MgZn13 (Fm-3c) was studied in SevenNet-l3i5 (machine-learned potential) (remark: without LO-TO splitting), where its maximum zone-center phonon frequency (no LO-TO splitting) equals 202 cm^-1.
GaS (R-3m) (+2.4% biaxial strain in the (0001) plane) was studied in LDA (remark: without LO-TO splitting), where its maximum zone-center phonon frequency (no LO-TO splitting) equals 349 cm^-1. Measurements on GaS (3R rhombohedral R-3m) find a highest zone-centre phonon of 362 cm⁻¹ (film, Raman).
CsKHfF6 (P3m1) was studied in PET-MAD-S 1.6 (machine-learned potential) (remark: without LO-TO splitting), where its maximum zone-center phonon frequency (no LO-TO splitting) equals 570 cm^-1.
ordered Mg0.5Zn0.5Se (P3m1) was studied in PBE (remark: without LO-TO splitting), where its maximum zone-center phonon frequency (no LO-TO splitting) equals 282 cm^-1.
Within PET-MAD-S 1.6 (machine-learned potential), BaAl2HfO6 (P4/mmm) (at 20 GPa) (remark: without LO-TO splitting) is found to have a maximum zone-center phonon frequency (no LO-TO splitting) of 959 cm^-1.
Within PET-OMat-S (machine-learned potential), PbCdSSe (P3m1) (remark: without LO-TO splitting) is found to have a maximum zone-center phonon frequency (no LO-TO splitting) of 244 cm^-1.
Within PBE, L12 Pd3Sn (+1% uniaxial strain along [111], other dimensions held) (remark: without LO-TO splitting) is found to have a maximum zone-center phonon frequency (no LO-TO splitting) of 183 cm^-1.
Within LDA, HgCdSeTe (P4/mmm) (remark: without LO-TO splitting) is found to have a maximum zone-center phonon frequency (no LO-TO splitting) of 155 cm^-1.
Within PBEsol, α-Ta2C (P-3m1) (-1.5% biaxial strain in the (0001) plane, other dimensions held) (remark: without LO-TO splitting) is found to have a maximum zone-center phonon frequency (no LO-TO splitting) of 692 cm^-1.
NaCuSe (P4/nmm) (-1.2% uniaxial strain along [110]) was studied in PET-MAD-S 1.6 (machine-learned potential) (remark: without LO-TO splitting), where its maximum zone-center phonon frequency (no LO-TO splitting) equals 195 cm^-1.
Within PET-OMat-S+D3(BJ) (machine-learned potential), K2AgVTe4 (Fddd) (remark: without LO-TO splitting) is found to have a maximum zone-center phonon frequency (no LO-TO splitting) of 298 cm^-1.
Within AM05, NiSe (F-43m) (remark: without LO-TO splitting) is found to have a maximum zone-center phonon frequency (no LO-TO splitting) of 264 cm^-1.
Within MACE-MPA-0 (machine-learned potential), ordered Ga0.5Al0.5P (R3m) (on the lattice of GaAlAs2) (remark: without LO-TO splitting) is found to have a maximum zone-center phonon frequency (no LO-TO splitting) of 350 cm^-1.
Within PBEsol, Ca3O2Se (P-3m1) (remark: without LO-TO splitting) is found to have a maximum zone-center phonon frequency (no LO-TO splitting) of 440 cm^-1.
Within rev-vdW-DF2, WSe2 (P63/mmc) (on the lattice of WS2) (remark: without LO-TO splitting) is found to have a maximum zone-center phonon frequency (no LO-TO splitting) of 319 cm^-1. Experimentally, unstrained WSe2 (P63/mmc) has a highest zone-centre phonon of 310 cm⁻¹ (resonant Raman scattering).
CrB (Cmcm) (+2% uniaxial strain along [010]) was studied in PET-OMat-S (machine-learned potential) (remark: without LO-TO splitting), where its maximum zone-center phonon frequency (no LO-TO splitting) equals 828 cm^-1.